First-principles data

crystal  space group  system  theory  result  expt.
C3Hf5N3Ti  #156  oxygen-for-nitrogen substitution (O_N) (site 2 of 3), 1 in 9  r²SCAN  cell parameter a 3.217 angstrom; lattice parameter c 15.70 angstrom; average distance from the impurity site to the 6 nearest atoms 2.376 angstrom; change in average atomic volume 0.179 %  -
Ca2O4Zr  #55  phosphorus-for-oxygen substitution (P_O) (5-fold site), 1 in 16  HSE  cell parameter a 5.725 angstrom; lattice parameter b 10.20 angstrom; lattice parameter c 3.335 angstrom; average distance from the dopant site to its nearest neighbor 2.609 angstrom; change in average atomic volume 5.242 %  -
BiSb3SeTe5  -  magnesium-for-antimony substitution (Mg_Sb) (site 2 of 3) in a sheet, 1 in 6  r²SCAN  cell parameter a 4.251 angstrom; lattice parameter b 7.395 angstrom; separation of the outermost nuclei along the surface normal 7.475 angstrom; average distance from the impurity site to the 6 nearest atoms 2.994 angstrom; ΔA_atom/A_atom -0.937 %  -
CdHg2SeTe2  I-4m2  Bi substituting for Te, 1 in 10  r²SCAN  cell parameter a 4.569 angstrom; lattice parameter c 19.25 angstrom; average distance from the impurity site to the 4 nearest atoms 2.834 angstrom; change in average atomic volume 0.281 %  -
AgAu4Cu2Sn5  #156  platinum-for-gold substitution (Pt_Au) (site 2 of 4), 1 in 12  r²SCAN  cell parameter a 4.231 angstrom; lattice parameter c 16.16 angstrom; average distance from the impurity site to the 8 nearest atoms 2.788 angstrom; change in average atomic volume -0.755 %  -
kotulskite (PdTe)  P63/mmc  Si substituting for Pd, 1 in 16  r²SCAN  cell parameter a 4.201 angstrom; lattice parameter c 5.724 angstrom; average distance from the impurity site to the 8 nearest atoms 2.843 angstrom; change in average atomic volume 0.632 %  -
O1-NiO2  -  palladium-for-nickel substitution (Pd_Ni), 1 in 18  r2SCAN+D3(BJ)  cell parameter a 2.789 angstrom; lattice parameter c 4.385 angstrom; average distance from the impurity site to the 6 nearest atoms 1.968 angstrom; change in average atomic volume 0.957 %  -
rhombohedral perovskite GaLaO3  -  -  r²SCAN  cell parameter a 5.531 angstrom; lattice parameter c 13.35 angstrom; mass density 7.229 g cm⁻³; average nearest-neighbor distance 2.066 angstrom; average distance from Ga to its 6 nearest neighbors 1.975 angstrom  a = 5.543, c = 13.433 Å (diffraction); GaLaO3 (perovskite, Pnma): density = 7.208 g/cm³ (from unit-cell volume)
Al2AsGaSb2  #119  -  r²SCAN  cell parameter a 4.244 angstrom; lattice parameter c 17.95 angstrom  -
Cd5HgTe6  #146  -  r²SCAN  cell parameter a 8.024 angstrom; lattice parameter c 22.80 angstrom  -
Ni3Zn2Zr  #164  -  r²SCAN  cell parameter a 4.180 angstrom; lattice parameter c 10.41 angstrom; mass density 8.388 g cm⁻³; average nearest-neighbor distance 2.492 angstrom; shortest interatomic distance d_min 2.377 angstrom  -
α-cristobalite O2Si  #92  zinc-for-silicon substitution (Zn_Si), 1 in 8  HSE  cell parameter a 5.146 angstrom; lattice parameter c 6.952 angstrom; average distance from the impurity site to the 4 nearest atoms 1.887 angstrom; change in average atomic volume 1.226 %  -
AlMoPd6  #123  -  GGA-PBEsol  cell parameter a 3.857 angstrom; lattice parameter c 7.756 angstrom  -
Co2CuSn2  #13  platinum-for-cobalt substitution (Pt_Co) (11-fold site), 1 in 12  r²SCAN  cell parameter a 4.094 angstrom; lattice parameter b 7.196 angstrom; lattice parameter c 5.237 angstrom; average distance from the impurity site to the 11 nearest atoms 2.718 angstrom; change in average atomic volume 1.804 %  -
BiCsN  #12  -  r²SCAN  cell parameter a 9.465 angstrom; lattice parameter b 5.489 angstrom; lattice parameter c 9.152 angstrom  -
Ni4P2Ti  #136  -  r²SCAN  cell parameter a 6.778 angstrom; lattice parameter c 3.510 angstrom  -
wurtz-stannite Cu2S4SiZn  -  iodine-for-sulfur substitution (I_S) (site 2 of 3), 1 in 16  HSE  cell parameter a 7.386 angstrom; lattice parameter b 6.509 angstrom; lattice parameter c 6.314 angstrom; average distance from the impurity site to the 4 nearest atoms 2.670 angstrom; change in average atomic volume 3.509 %  -
Co2Ga3Ti3  #157  -  r²SCAN  cell parameter a 6.639 angstrom; lattice parameter c 2.967 angstrom  -
CoMn7  #225  -  GGA-PBEsol  cell parameter a 6.898 angstrom  -
PdTe2  #164  cadmium-for-palladium substitution (Cd_Pd), 11.1% Cd  r²SCAN  cell parameter a 4.107 angstrom; lattice parameter c 5.262 angstrom; average distance from the impurity site to the 6 nearest atoms 2.914 angstrom; change in average atomic volume 2.044 %  -
Al11Hf5  #99  -  r²SCAN  cell parameter a 4.044 angstrom; lattice parameter c 16.93 angstrom  -
Ru5Rh  Cm  -  r²SCAN  cell parameter a 9.746 angstrom; lattice parameter b 2.702 angstrom; lattice parameter c 6.339 angstrom; mass density 12.45 g cm⁻³; average nearest-neighbor distance 2.628 angstrom; cell angle beta (conventional cell) 103.6 °  -
As5B2Ga4Sb  #156  tin-for-arsenic substitution (Sn_As) (site 4 of 5), 20% Sn  r²SCAN  cell parameter a 3.865 angstrom; lattice parameter c 19.83 angstrom; average distance from the impurity site to the 4 nearest atoms 2.623 angstrom; change in average atomic volume 3.460 %  -
AlN3Ti4  #194  antimony-for-aluminum substitution (Sb_Al), 25% Sb  r²SCAN  cell parameter a 3.011 angstrom; lattice parameter c 23.32 angstrom; average distance from the impurity site to the 12 nearest atoms 2.942 angstrom; change in average atomic volume 1.357 %  -